Computed values

Q: What does LDA (VWN) give for W2CoAl3 in R-3m, no. 166 (under biaxial strain of +3% in the (0001) plane, other dimensions fixed)?
A: The density of states N(E) averaged over approximately EF ± 0.2 eV is 0.322 states/eV per atom.

Q: What does optB86b-vdW give for LiLuPdGe in F-43m, no. 216?
A: The bulk modulus is 97 GPa.

Q: What does hybrid DFT (HSE06) give for Ag2GeS2Te in Cmc21?
A: The calculated energy gap is 1.46 eV.

Task: estimate the DFT (LDA) result for TlInB2O6 in R-3, no. 148 (under biaxial strain of -3% in the (11-20) plane, other dimensions fixed).
Answer: me* 0.51 m_0

Q: What does SCAN give for PbGeO3 in Pmmn (remark: doubtful: it includes the strain energy of another functional's geometry)?
A: The enthalpy of formation is -1.33 eV/atom.

Task: estimate the DFT-PBEsol result for MnZnGa4O8 in F-43m, no. 216 (under biaxial strain of +2% in the (111) plane, other dimensions fixed).
Answer: magnetization M 0.36 μB per atom

Task: estimate the WC result for BaSbAs2 in C2/m.
Answer: density of states N(E) averaged over approximately EF ± 0.2 eV 0.107 states/eV per atom

Q: What does DFT (r2SCAN) give for Mo3InO9 in P6mm, no. 183?
A: The density of states N(E) averaged over approximately EF ± 0.4 eV is 0.203 states/eV per atom, the spin polarization near the Fermi level is 67.59 % and the max. atomic spin moment ms is 0.326 Bohr magnetons.

In experiments on SiO2 (Fd-3m), the volume is 15.04 Å³/atom (diffraction).
Q: What does CHGNet 0.3.0 (machine-learned potential) give for SiO2 in Fd-3m?
A: The atomic volume is 17.3 Å3/atom.

Task: estimate the r²SCAN+D3(BJ) result for V4S5Se2Te in P3m1, no. 156.
Answer: calculated energy gap 0.00 eV

Q: What does hybrid DFT (HSE06) give for Mg4Sn2STe5 in P3m1, no. 156?
A: The atomic volume is 26.8 Å3/atom.

Task: estimate the MACE-MPA-0 (machine-learned potential) result for Cr6CoRh in P-4m2, no. 115.
Answer: atomic volume 12.0 Å3/atom

Q: What does TPSS give for YFe2GeP in I4mm, no. 107 (uniaxially strained by -1.2% along [110])?
A: The density of states N(E) averaged over approximately EF ± 0.2 eV is 0.569 states/eV per atom.

Task: estimate the PET-OMAD-S (machine-learned potential) result for Na2AgBiS4 in P4/n, no. 85 (P-4 atomic arrangement with 33% mixed pairs).
Answer: atomic volume 22.4 Å3/atom

Q: What does DFT-PBEsol give for Cr4AlGa in Cmmm, no. 65?
A: The enthalpy of formation is -0.09 eV/atom.

Task: estimate the GAM result for LaMoN3 in P2_1/m, no. 11 (under biaxial strain of -1% in the (001) plane).
Answer: calculated smallest direct gap 1.410 eV

Q: What does DFT-PBEsol give for LaIrBiO6 in P-31c, no. 163?
A: The atomic volume is 14.6 Å3/atom.

Q: What does MACE-MPA-0 (machine-learned potential) give for Zr2Ta2C3 in C2/m, no. 12?
A: The atomic volume is 13.5 Å3/atom.

Q: What does BEEF-vdW give for MgZrHg in P4/nmm, no. 129?
A: The bulk modulus is 61 GPa.

Q: What does DFT (LDA) give for Ir2NiAg3 in C2/m (remark: doubtful: it includes the strain energy of another functional's geometry)?
A: The enthalpy of formation is 0.35 eV/atom.

Q: What does hybrid DFT (HSE06) give for Pb4SSe2Te in Cmme, no. 67?
A: The calculated energy gap is 0.63 eV.

Task: estimate the vdW-DF result for ScHf4Fe5 in P4/mmm, no. 123 (lattice parameters set to ScTa4Fe5 values).
Answer: density of states N(E) averaged over approximately EF ± 0.2 eV 0.290 states/eV per atom

Q: What does DFT-PBEsol give for Be2CuGaTe4 in I-42m, no. 121?
A: The enthalpy of formation is -0.27 eV/atom.

Q: What does HISS give for MnO3Cl in Cmc2_1, no. 36 (6 GPa)?
A: The calculated energy gap is 3.23 eV.